First-principles data

r2SCAN meta-GGA run on URh2Ge2 (P4/nmm) finished: largest atom-resolved magnetic moment = 2.45 μB, μ_0M = 0.00 T, magnitude of the spin polarisation P at the Fermi energy = 0.0 %, energy of the lowest non-ferromagnetic order relative to the ferromagnetic state = -32 meV per magnetic atom
r2SCAN+U run on Sr4Mn3SnO12 (Im-3m) finished: largest atom-resolved magnetic moment = 2.53 μB, μ_0M = 0.00 T, energy of the lowest non-ferromagnetic order relative to the ferromagnetic state = -38 meV per magnetic atom
DFT (PBE) run on Gd2MnTiO6 (P2_1/c) finished: largest atom-resolved magnetic moment = 6.76 μB, μ_0M = 0.87 T, energy of the lowest non-ferromagnetic order relative to the ferromagnetic state = -33 meV per magnetic atom
r2SCAN meta-GGA run on Na2Ti2As2O (I4/mmm) finished: largest atom-resolved magnetic moment = 0.48 μB, μ_0M = 0.00 T, energy of the lowest non-ferromagnetic order relative to the ferromagnetic state = -20 meV per magnetic atom
r2SCAN meta-GGA run on Ba2ThMoO6 (I4/m) finished: largest atom-resolved magnetic moment = 1.04 μB, μ_0M = 0.00 T, energy of the lowest non-ferromagnetic order relative to the ferromagnetic state = -11 meV per magnetic atom
r2SCAN+U+rVV10 run on thallium cobalt trichloride (TlCoCl3) (Pnma) finished: largest atom-resolved magnetic moment = 2.64 μB, μ_0M = 0.00 T, energy of the lowest non-ferromagnetic order relative to the ferromagnetic state = -80 meV per magnetic atom
DFT (PBE) run on Sr2CuTaO6 (Fm-3m) finished: largest atom-resolved magnetic moment = 0.84 μB, μ_0M = 0.00 T, energy of the lowest non-ferromagnetic order relative to the ferromagnetic state = -162 meV per magnetic atom
r2SCAN+rVV10 run on Y6Co2Bi (Immm) finished: largest atom-resolved magnetic moment = 1.18 μB, μ_0M = 0.04 T, magnitude of the spin polarisation P at the Fermi energy = 46 %, energy of the lowest non-ferromagnetic order relative to the ferromagnetic state = 5 meV per magnetic atom
r2SCAN+U run on CrWO4 (Cmmm) finished: largest atom-resolved magnetic moment = 2.47 μB, μ_0M = 0.73 T, energy of the lowest non-ferromagnetic order relative to the ferromagnetic state = 7 meV per magnetic atom
r2SCAN+rVV10 run on Ni2SeBr2 (P-3m1) finished: largest atom-resolved magnetic moment = 1.34 μB, μ_0M = 0.00 T, energy of the lowest non-ferromagnetic order relative to the ferromagnetic state = -233 meV per magnetic atom
r2SCAN+U run on Mg2MnWO6 (Pc) finished: largest atom-resolved magnetic moment = 4.15 μB, μ_0M = 0.00 T, energy of the lowest non-ferromagnetic order relative to the ferromagnetic state = -11 meV per magnetic atom
r2SCAN meta-GGA run on LaCrAsO (P4/nmm) finished: largest atom-resolved magnetic moment = 3.09 μB, μ_0M = 0.00 T, magnitude of the spin polarisation P at the Fermi energy = 0.0 %, energy of the lowest non-ferromagnetic order relative to the ferromagnetic state = -171 meV per magnetic atom [experiment: ordered moment = 1.57 μB (ZrCuSiAs-type tetragonal, for Cr, 300 K, powder neutron diffraction)]
r2SCAN meta-GGA run on TaCo2IrH (P4/mmm) finished: largest atom-resolved magnetic moment = 0.66 μB, μ_0M = 0.20 T, magnitude of the spin polarisation P at the Fermi energy = 62 %, energy of the lowest non-ferromagnetic order relative to the ferromagnetic state = 36 meV per magnetic atom
r2SCAN meta-GGA run on YCo4B4 (P4_2/nmc) finished: largest atom-resolved magnetic moment = 0.68 μB, magnitude of the spin polarisation P at the Fermi energy = 51 %
r2SCAN meta-GGA run on Mn2Fe5As4 (P4mm) finished: largest atom-resolved magnetic moment = 3.81 μB, μ_0M = 0.00 T, magnitude of the spin polarisation P at the Fermi energy = 0.0 %, energy of the lowest non-ferromagnetic order relative to the ferromagnetic state = -53 meV per magnetic atom
r2SCAN+U run on Co3Hf2F15 (P2/m) finished: largest atom-resolved magnetic moment = 3.06 μB, μ_0M = 0.00 T, energy of the lowest non-ferromagnetic order relative to the ferromagnetic state = -51 meV per magnetic atom